## K2Mg2AsP (P4mm), 1 + 1 superlattice
DFT (PBEsol) results
θD^el: 318.3 K

## In4GaAs4Sb (I-4m2), -0.75% biaxial strain in the (001) plane
PET-OMAD-S (machine-learned potential) results
lowest optical phonon frequency at Γ (imaginary shown as negative): 34.39 cm^-1

## Sr4Zn (Pm-3m, No. 221), at the lattice parameters of Sr4Ag
MS2 results
remark: doubtful
DOS within ~0.2 eV of EF: 1.599 states/eV per atom

## hexagonal Co3N, [0001] axis strained uniaxially by +1.5%
r2SCAN meta-GGA results
remark: doubtful: the result may have an error that comes from the set-up or the analysis
lowest optical phonon frequency at Γ (imaginary shown as negative): -673.4 cm^-1

## Cd4Pt2InAl (P-6m2, No. 187), at the lattice parameters of Mg4Pt2InAl
DFT-LDA results
DOS within ~0.2 eV of EF: 0.228 states/eV per atom

## rock-salt PbSe (Fm-3m), +1.8% shear strain between [001] and [110]
HSE06 hybrid DFT results
calculated bandgap energy: 0.66 eV
expt.: unstrained PbSe (Fm-3m): band gap 0.26 eV (295 K, optical absorption edge)

## β1-Cu3Al (Fm-3m), +2% uniaxial strain along [001]
HSE06 hybrid DFT results
remark: without LO-TO splitting
top zone-centre optical mode: 281 cm^-1

## Hf2Co (I4/mcm, No. 140)
DFT (PBEsol) results
DOS within ~0.2 eV of EF: 1.066 states/eV per atom
shear modulus (VRH average): 33.19 GPa
Young's modulus (Voigt–Reuss–Hill average): 92.41 GPa
C11: 197.5 GPa
C12: 175.0 GPa
C13: 84.15 GPa

## YScZn2 (Fm-3m, No. 225)
DFT-LDA results
DOS within ~0.2 eV of EF: 1.094 states/eV per atom
Fermi-surface average of vF: 2.657 10⁵ m/s

## Cd2SeTe (Pmm2, No. 25)
r2SCAN meta-GGA results
remark: without LO-TO splitting
top zone-centre optical mode: 183 cm^-1

## Sn4Pb2SeTe5 (P3m1, No. 156)
r2SCAN meta-GGA results
remark: without LO-TO splitting
top zone-centre optical mode: 137 cm^-1

## BeZn2CdSeTe3 (Pm, No. 6)
r2SCAN meta-GGA results
minimum first-shell coordination distance d_min of Be: 2.420 Å
longest Be–X distance (X = first-shell neighbor): 2.505 Å

## GaAsS3Se (P1, No. 1)
MGGAC results
electron band mass: 0.78 m_0

## Co2Fe (C2/c, No. 15)
DFT (PBEsol) results
magnetization M: 1.86 Bohr magnetons per atom

## VSe (P6_3/mmc, No. 194), [0001] axis strained uniaxially by +2%
DFT (PBEsol) results
remark: not the ground state
cell volume per atom: 16.6 Å^3/atom
expt.: unstrained VSe (P63/mmc): volume 16.59 Å³/atom (diffraction)

## Na2LiAg3C6 (R32, No. 155), +2.25% strain along [11-20], no Poisson relaxation
HSE06 hybrid DFT results
calculated direct gap Eg,dir: 3.526 eV

## RbLaO2 (P6_3/mmc, No. 194)
r2SCAN+D4 results
electron band mass: 0.79 m_0

## YScSn (P4/nmm)
HSE06 hybrid DFT results
C33: 162.6 GPa
C44: 42.78 GPa
VRH Poisson's ratio: 0.218
longitudinal sound speed in the polycrystalline material: 5.021 km/s
polycrystalline shear wave velocity: 3.016 km/s
θD^el: 333.4 K

## BaCaZnIn (F-43m)
vdW-DF-cx results
DOS within ~0.2 eV of EF: 0.760 states/eV per atom
Fermi-surface average of vF: 4.292 10⁵ m/s

## MgGa2SiO6 (R3, No. 146)
WC results
calculated direct gap Eg,dir: 3.538 eV

## Ga4NAs2Sb (I-42m, No. 121), at 0.5 gigapascals
HSE06 hybrid DFT results
ΔV/V0: -0.581 %

## LiNaCl2 (I-42d)
HSE06 hybrid DFT results
calculated bandgap energy: 6.58 eV

## CaAgZnSi2 (I-4m2), -1.5% biaxial strain in the (001) plane
HSEsol results
remark: without LO-TO splitting
top zone-centre optical mode: 473 cm^-1

## Na3MnH6 (R-3), -2.4% biaxial strain in the (11-20) plane
r2SCAN meta-GGA results
lowest optical phonon frequency at Γ (imaginary shown as negative): 103.9 cm^-1

## Zr2N (R-3m)
DFT (PBEsol) results
lowest optical phonon frequency at Γ (imaginary shown as negative): 163.4 cm^-1

## Ag2HgSiTe2Se2 (Pc, No. 7)
r2SCAN meta-GGA results
shear modulus (VRH average): 10.47 GPa
Young's modulus (Voigt–Reuss–Hill average): 28.88 GPa
maximum zone-centre phonon frequency ω_max of the modelled cell: 413.5 cm^-1
formation energy referenced to the Pmn21 phases of Ag2HgSiTe4 and Ag2HgSiSe4: 4.086 meV per atom
VRH Poisson's ratio: 0.379
longitudinal sound speed in the polycrystalline material: 2.931 km/s

## Zr4Al (I4/m, No. 87)
r2SCAN meta-GGA results
formation energy from the elements: -0.19 eV atom⁻¹

## Ag2HfBr6 (P-31m)
vdW-DF2 results
cell volume per atom: 32.5 Å^3/atom

## monoclinic HfMo2O8 (C2/c, No. 15)
r2SCAN meta-GGA results
cell volume per atom: 12.9 Å^3/atom

## K3TaSe3S (Cm)
DFT (PBEsol) results
harmonic mean of the directional hole effective masses: 1.345 m_0
shear modulus (VRH average): 8.99 GPa
Young's modulus (Voigt–Reuss–Hill average): 23.25 GPa
VRH Poisson's ratio: 0.293
longitudinal sound speed in the polycrystalline material: 2.877 km/s

## Ti4InC2S (P-6m2, No. 187)
SevenNet-l3i5 (machine-learned potential) results
C44: 64.41 GPa
VRH Poisson's ratio: 0.282
longitudinal sound speed in the polycrystalline material: 6.750 km/s
polycrystalline shear wave velocity: 3.716 km/s
θD^el: 513.4 K

## In7P2As2Sb3 (I-4m2)
PET-MAD-S 1.6 (machine-learned potential) results
formation energy from the elements: -0.28 eV atom⁻¹